{"formula": "caesium peroxide", "sg": "Cmce", "xc": "GAM", "average volume per atom [Å³/atom]": 28.2, "observed": "CsO (Immm): volume = 26.11 Å³/atom (diffraction)"}